[r2SCAN+U] ScInMo₂O₈ (space group P-3m1, No. 164): optical permittivity ε_opt = 3.63, optical refractive index = 1.91, n_max − n_min = 0.110, sub-gap reflectivity R = 0.097, αe = 23.8 Å³ per formula unit, frequency of the highest polar LO mode = 969 cm^-1
[r2SCAN] MgNbVO₆ (space group P4₂nm, No. 102) (remark: has imaginary modes): optical permittivity ε_opt = 7.17, optical refractive index = 2.68, n_max − n_min = 0.011, sub-gap reflectivity R = 0.208, αe = 15.4 Å³ per formula unit, frequency of the highest polar LO mode = 848 cm^-1
[HSE06] La₃PtGa₅O₁₄ (space group P321, No. 150): optical permittivity ε_opt = 3.85, optical refractive index = 1.96, n_max − n_min = 0.047, sub-gap reflectivity R = 0.106, αe = 35.4 Å³ per formula unit
[r2SCAN and r2SCAN+rVV10] inverse perovskite Ba₃SiO: optical permittivity ε_opt = 13.8, ionic part of the relative permittivity = 20.7, optical refractive index = 3.71, n_max − n_min = 0.019, sub-gap reflectivity R = 0.331, αe = 29.4 Å³ per formula unit
[HSE06] Sr2Cu2ZrS5 (space group C2/m): optical permittivity ε_opt = 6.65, optical refractive index = 2.58, n_max − n_min = 0.285, sub-gap reflectivity R = 0.195, αe = 32.3 Å³ per formula unit
[r2SCAN and PBEsol+U] Cu₂FeSiSe₄ (space group I-42m, No. 121): optical permittivity ε_opt = 10.5, ionic part of the relative permittivity = 1.49, optical refractive index = 3.23, n_max − n_min = 0.079, sub-gap reflectivity R = 0.278, αe = 30.5 Å³ per formula unit
[HSE06] BaLa₂GeN₄ (space group Cmcm, No. 63): optical permittivity ε_opt = 6.60, optical refractive index = 2.57, n_max − n_min = 0.112, sub-gap reflectivity R = 0.193, αe = 22.1 Å³ per formula unit
[HSE06] SrVO2(PO4) (space group P21/c): optical permittivity ε_opt = 3.26, optical refractive index = 1.81, n_max − n_min = 0.092, sub-gap reflectivity R = 0.083, αe = 11.7 Å³ per formula unit
[r2SCAN] KHoBeF6 (space group P21/m): optical permittivity ε_opt = 2.13, ionic part of the relative permittivity = 4.93, optical refractive index = 1.46, n_max − n_min = 0.019, sub-gap reflectivity R = 0.035, αe = 7.57 Å³ per formula unit
[HSE06] MgZnPtO₄ (space group Imma, No. 74): optical permittivity ε_opt = 4.48, optical refractive index = 2.12, n_max − n_min = 0.327, sub-gap reflectivity R = 0.128, αe = 9.85 Å³ per formula unit
[HSE06] Sr₂Al₂O₅ (space group Ima2, No. 46): optical permittivity ε_opt = 3.19, optical refractive index = 1.79, n_max − n_min = 0.017, sub-gap reflectivity R = 0.080, αe = 11.3 Å³ per formula unit
[HSE06] cesium aluminum molybdate (space group P-3m1, No. 164): optical permittivity ε_opt = 2.74, optical refractive index = 1.66, n_max − n_min = 0.030, sub-gap reflectivity R = 0.061, αe = 19.1 Å³ per formula unit
[HSE06] defect chalcopyrite ZnGa2Se4 (space group I-4): optical permittivity ε_opt = 6.45, optical refractive index = 2.54, n_max − n_min = 0.031, sub-gap reflectivity R = 0.189, αe = 26.1 Å³ per formula unit
[r2SCAN and r2SCAN+rVV10] ZrP₂S₆ (space group Fdd2, No. 43): optical permittivity ε_opt = 4.95, ionic part of the relative permittivity = 3.07, optical refractive index = 2.23, n_max − n_min = 0.419, sub-gap reflectivity R = 0.144, αe = 32.3 Å³ per formula unit
[r2SCAN] 24R-silicon carbide: optical permittivity ε_opt = 6.59, ionic part of the relative permittivity = 3.31, optical refractive index = 2.57, n_max − n_min = 0.030, sub-gap reflectivity R = 0.193, αe = 3.21 Å³ per formula unit [experimental value: SiC (24-layer polytype, R3m): size of the birefringence = 0.0369 (doped, at 584 nm, interference fringes in a prism); SiC (3C, F-43m): electronic permittivity = 6.52; SiC (β): refractive index = 2.63 (red light)]
[r2SCAN] Y₂GeMoO₈ (space group I-4, No. 82): optical permittivity ε_opt = 4.36, ionic part of the relative permittivity = 11.3, optical refractive index = 2.09, n_max − n_min = 0.080, sub-gap reflectivity R = 0.124, αe = 18.1 Å³ per formula unit
[r2SCAN] Ca₇GeN₆ (space group Pbcn, No. 60): optical permittivity ε_opt = 5.57, ionic part of the relative permittivity = 13.2, optical refractive index = 2.36, n_max − n_min = 0.020, sub-gap reflectivity R = 0.164, αe = 31.4 Å³ per formula unit
[r2SCAN+U] Sr₃Ni₂O₅ (space group Immm, No. 71): optical permittivity ε_opt = 5.08, ionic part of the relative permittivity = 7.62, optical refractive index = 2.25, n_max − n_min = 0.326, sub-gap reflectivity R = 0.148, αe = 18.6 Å³ per formula unit
[r2SCAN+U and HSE06] CaMnTeO₆ (space group P312, No. 149): optical permittivity ε_opt = 3.98, ionic part of the relative permittivity = 6.38, optical refractive index = 2.00, n_max − n_min = 0.365, sub-gap reflectivity R = 0.110, αe = 13.3 Å³ per formula unit
[HSE06] BaO (space group P63/mmc): optical permittivity ε_opt = 3.23, optical refractive index = 1.80, n_max − n_min = 0.005, sub-gap reflectivity R = 0.081, αe = 4.99 Å³ per formula unit [experimental value: BaO (Fm-3m): electronic permittivity = 3.83, refractive index = 1.98 (at 589.3 nm, 293 K)]
[r2SCAN] rubidium monofluorophosphate (space group Pnma, No. 62): optical permittivity ε_opt = 2.23, ionic part of the relative permittivity = 3.74, optical refractive index = 1.49, n_max − n_min = 0.024, sub-gap reflectivity R = 0.039, αe = 8.81 Å³ per formula unit
[HSE06] Li₃SrMnN₃ (space group R-3, No. 148): optical permittivity ε_opt = 5.38, optical refractive index = 2.32, n_max − n_min = 0.185, sub-gap reflectivity R = 0.158, αe = 13.2 Å³ per formula unit
[r2SCAN+U and HSE06] Sr2FeO3 (space group Immm): optical permittivity ε_opt = 4.16, ionic part of the relative permittivity = 9.66, optical refractive index = 2.04, n_max − n_min = 0.180, sub-gap reflectivity R = 0.117, αe = 11.0 Å³ per formula unit
[HSE06] MgFeGeO₄ (space group Imma, No. 74): optical permittivity ε_opt = 3.62, optical refractive index = 1.90, n_max − n_min = 0.027, sub-gap reflectivity R = 0.097, αe = 8.10 Å³ per formula unit